Computed values

Compound; Space group; System; Method; Remark; Result; expt.
Ru3Cu3Al2 intermetallic; R-3m; -; AM05; -; electronic DOS in a window of about ±0.4 eV centered on the Fermi energy 0.693 states/eV per atom; -
Ga4TeSeS2; P3m1; neutral H interstitial, 32-atom cell, from the pure elements; PBE+D4; doubtful: it includes the strain energy of another functional's geometry; E_f 1.72 eV; -
molybdenum tungsten oxide (MoWO5); Pm; -; PBEsol; -; "cell parameter a 3.734 angstrom; length of lattice vector b 3.785 angstrom; cell parameter along the c axis 6.739 angstrom; density 6.526 g cm⁻³; mean NN distance 1.897 angstrom; average nearest-neighbor distance around Mo (CN = 6) 1.965 angstrom"; -
MoTaS4; P-6m2; -; r2SCAN+rVV10; -; electronic DOS in a window of about ±0.4 eV centered on the Fermi energy 0.320 states/eV per atom; -
B2 HfRu (110); Pm-3m; 9.1-Å-thick slab; PBE; -; electronic DOS in a window of about ±0.2 eV centered on the Fermi energy 0.571 states/eV per atom; -
strontium barium niobium oxide (SrBaNb2O6); Fm-3m; Sr_i⁰, 30-atom supercell; PBE; -; largest displacement of a host atom 1.251 angstrom; -
In4SSe3; Cm; freestanding sheet, 1-layer-thick film; r2SCAN+D3(BJ); -; heat of formation -0.63 eV atom⁻¹; -
WSeTe; -; neutral Se-on-Te antisite in a sheet, under +1.2% of biaxial strain in its plane, 36-atom cell, from the pure elements; LDA; doubtful: it includes the strain energy of another functional's geometry; E_f -0.87 eV; -
zinc-blende GaN (110); F-43m; 9.5-Å-thick slab; PBE; -; ionization potential (IP) 5.81 eV; "GaN (P63mc): ionisation energy = 7.5 eV (p-type; sum of electron affinity and band gap)"
orthorhombic PtSi; -; Ge_Si, dopant: Ge, 25%; PW91; -; electronic DOS in a window of about ±0.4 eV centered on the Fermi energy 0.263 states/eV per atom; -
Ge3O8Si; C2; -; r2SCAN; -; "cell parameter a 7.048 angstrom; length of lattice vector b 7.039 angstrom; cell parameter along the c axis 7.021 angstrom"; -
magnesium cadmium zinc oxide (MgCd2Zn3O6); P31m; -; AM05; -; average electron effective mass 0.15 m_0; -
Hf4S4Se3Te; P1; -; r2SCAN+D3(BJ); -; "density 6.765 g cm⁻³; mean NN distance 2.585 angstrom; cell parameter a 7.163 angstrom; length of lattice vector b 7.333 angstrom; cell parameter along the c axis 7.406 angstrom; average nearest-neighbor distance around Se (CN = 3) 2.673 angstrom"; -
Pd; Fm-3m; -; PBE; -; "cell parameter a 3.940 angstrom; density 11.55 g cm⁻³; mean NN distance 2.786 angstrom; average nearest-neighbor distance around Pd (CN = 12) 2.786 angstrom"; a = 3.891 Å, density = 12 g/cm³ (near STP)
platinum silicide (Pt2Si3); P63/mmc; (0001)-oriented surface, 6.0-Å-thick slab; PBE; -; WF 4.25 eV; -
CIn2Te; R3m; Zn_In (3-fold site), dopant: Zn, 12.5%; PBEsol; -; "cell parameter a 3.869 angstrom; cell parameter along the c axis 21.85 angstrom; doped-site bond distance d_avg, averaged over the 3 nearest neighbours 2.146 angstrom; volumetric strain based on volume per atom -3.158 %"; -
Cd3HgZnTe5; Cm; -; PBE+D3(BJ); doubtful: it includes the strain energy of another functional's geometry; heat of formation -0.29 eV atom⁻¹; -
Ge2Se3Sn (11-20); P3m1; 8.0-Å-thick slab; PBE; -; electron affinity 4.01 eV; -
strontium palladium arsenide (SrPd2As2); P4/nmm; (100)-oriented surface, 9.0-Å-thick slab; optB86b-vdW; -; WF 4.15 eV; -
HfSSe; P-6m2; -; rev-vdW-DF2; -; electronic DOS in a window of about ±0.4 eV centered on the Fermi energy 0.236 states/eV per atom; -
C5PbSi4; R3m; -; PBEsol; -; electronic DOS in a window of about ±0.4 eV centered on the Fermi energy 0.048 states/eV per atom; -
In5P3As2; R3m; (11-20) surface, 8.4 Å film; PBEsol; -; E_surf 0.60 J m⁻²; -
BaSrPt2Sb6; Amm2; -; MACE-MPA-0 (machine-learned potential); -; "ω_max(Γ) of the simulation cell 139.6 1/cm; enthalpy of mixing ΔH_mix from the I4mm end members BaPtSb3 and SrPtSb3 2.726 meV/atom"; -
indium gallium phosphide (In2Ga3P5); R3m; (11-20)-oriented surface, 4.0-Å-thick slab; rSCAN; -; electron affinity 3.74 eV; -
cobalt manganese phosphide (CoMnP2); -; (010)-oriented slab, slab thickness of about 10 Å, indexed in the ordered cell, P atoms nearest the surface replaced with Sb; PBE; -; "electronic DOS in a window of about ±0.2 eV centered on the Fermi energy 0.806 states/eV per atom; degree of spin polarisation around EF -33.97 %; maximum site-projected spin moment 2.560 Bohr magnetons"; -
fcc Al (110); -; 17.0-Å-thick slab; PBE; doubtful: it includes the strain energy of another functional's geometry; E_surf 1.03 J m⁻²; Al (fcc, Fm-3m): mean surface energy = 1.169 J/m² (polycrystal, ultrasonic measurement)
O6Si2SnZn (001); C2/c; 7.7-Å-thick slab; r2SCAN; -; ionization potential (IP) 6.45 eV; -
NbMoAl10 intermetallic; P312; V_Al⁰ (site 3 of 5), 36-atom supercell; r2SCAN; -; electronic DOS in a window of about ±0.4 eV centered on the Fermi energy 0.286 states/eV per atom; -
sulvanite Cu3S4V; P-43m; Sn_V, sublattice concentration 1/4; PBE; -; substitution energy E_sub 4.45 eV; -
silver oxide (AgO); P42/mmc; V_Ag⁰, 32-atom supercell; PBE; -; "average outward relaxation of the first-neighbor shell around the defect 0.241 angstrom; largest displacement of a host atom 0.250 angstrom"; -
Ti2VFe3 intermetallic; P-3m1; -; LDA; doubtful: it includes the strain energy of another functional's geometry; heat of formation -0.40 eV atom⁻¹; -
gallium aluminum nitride (GaAl3N4); Pm; Cd_Al (site 1 of 3), sublattice concentration 1/12; MACE-MPA-0 (machine-learned potential); -; substitution energy E_sub 4.62 eV; -